Cs2CuVTe4 (space group Pca2_1)
functional: r2SCAN
calculated band gap: 0.88 eV

TlPt3O6 (space group Cmmm), spin-orbit: if heavy
functional: the Boltzmann equation for a metal (on r2SCAN's electron-phonon coupling, with PBEsol's spin-orbit correction)
phonon-limited resistivity at 300 K in r2SCAN, with any correction for spin-orbit coupling: 223.29 μΩ cm
phonon-limited resistivity at 300 K along the best direction in r2SCAN, with any correction for spin-orbit coupling: 124.24 μΩ cm
ratio of the highest to the lowest resistivity by direction in r2SCAN, with any correction for spin-orbit coupling: 4.36
mean free path of electrons at 300 K in r2SCAN, with any correction for spin-orbit coupling: 1.6 nm
Drude lifetime of the electrons at 300 K in r2SCAN, with any correction for spin-orbit coupling: 4.8 fs
resistivity at 300 K of a square wire 8 nm wide in r2SCAN, with any correction for spin-orbit coupling: 137.0 μΩ cm

PtGeIrAsS2 (space group Pca21)
functional: r2SCAN+rVV10
shear modulus: 105 GPa
Young's modulus: 261 GPa

Ag2Pd3O9 (space group Cmmm)
functional: r2SCAN
bulk modulus: 148 GPa

Al5C3N (space group P63/mmc)
functional: phonons at Γ and the response to a field (r2SCAN)
static permittivity, as AMSET was given it: 17.4
polar phonon's effective energy: 83 meV

ScTi4N5 (space group I4/mmm)
functional: r2SCAN
density: 5.18 g/cm³
energy above competing phases: 20 meV/atom
cohesive energy: 6.64 eV/atom
states at Fermi level: 0.38 per eV per atom

MnCrNbO6 (space group P312)
functional: r2SCAN
volume: 10.2 Å³/atom

Ti3Rh3SiP2 (space group P-62m)
functional: r2SCAN+rVV10
net moment: 0.00 μB/atom

HfGeSi (space group Cmcm), spin-orbit: if heavy
functional: the Boltzmann equation for a metal (on r2SCAN's electron-phonon coupling, with PBEsol's spin-orbit correction)
phonon-limited resistivity at 300 K in r2SCAN, with any correction for spin-orbit coupling: 21.28 μΩ cm
phonon-limited resistivity at 300 K along the best direction: 15.37 μΩ cm
ratio of the highest to the lowest resistivity by direction: 3.75
mean free path of electrons at 300 K in r2SCAN, with any correction for spin-orbit coupling: 11.2 nm
Drude lifetime of the electrons at 300 K in r2SCAN, with any correction for spin-orbit coupling: 14.8 fs
resistivity at 300 K of a square wire 8 nm wide in r2SCAN, with any correction for spin-orbit coupling: 35.4 μΩ cm

MgCdAs4 (space group F222), (100) surface
functional: r2SCAN+rVV10
surface energy: 0.72 J/m2

Y2NiRh (space group Fm-3m), spin-orbit: if heavy
functional: r2SCAN
resistivity at 300 K of a square wire 8 nm wide in r2SCAN, with any correction for spin-orbit coupling: 15.2 μΩ cm

NbSe4 (space group P4/mcc)
functional: r2SCAN, from the optical spectrum
plasma energy of the free electrons: 2.84 eV

ZnGa2SnP4(100) slab (space group I-4)
functional: r2SCAN
surface energy: 1.05 J/m2

β-SrCN2 (space group R-3m)
functional: r2SCAN+rVV10
volume: 17.0 Å³/atom
measured: volume 17.12 Å³/atom (293 K, diffraction)

CoGa4Al (space group I4/mcm)
functional: r2SCAN
bulk modulus: 101 GPa

bismuth pyrotitanate (Bi2Ti2O7) (space group P3_2)
functional: r2SCANh
calculated least direct gap: 3.76 eV
calculated band gap with spin-orbit coupling: 3.61 eV
density: 7.31 g/cm³
energy above competing phases: 23 meV/atom
measured: Bi2Ti2O7 (Fd-3m): band gap 2.9 eV (powder)